Simulation summary

We ran MACE-MPA-0 (machine-learned potential) on Ga2B5N6P (space group R3m) and found that its volume is 8.1 Å3/atom. We ran r2SCAN meta-GGA on brannerite-type ZnV2O6 (space group C2/m) and found that its volume is 11.0 Å3/atom. Experiment gives ZnV2O6 (C2) a volume of 11.07 Å³/atom (diffraction). We ran GGA-PBEsol on CaB4O7 (space group Cmcm) (+3.6% biaxial strain in the (001) plane) and found that its volume is 8.7 Å3/atom. We ran WC on wurtzite magnesium selenide (space group #186) (uniaxially strained by -2.25% along [112̄0]) and found that its volume is 26.6 Å3/atom. We ran GGA-PBEsol on Al₂Ga₂ZnMgO₈ (space group #44) ((001)-plane biaxial strain: -1.5%) and found that its volume is 9.8 Å3/atom. When TiNi4Zn2Ge (space group Immm) is calculated with r2SCAN meta-GGA, the volume is 12.2 Å3/atom. When MgCs₂IBr₃ (space group #71) (pressurized to 1.5 GPa) is calculated with SevenNet-0 (machine-learned potential), the volume is 38.0 Å3/atom. When barium titanate (space group #38) is calculated with HSE06 hybrid DFT, the volume is 12.9 Å3/atom. Measurements on BaTiO3 (Amm2) find a volume of 12.85 Å³/atom (diffraction).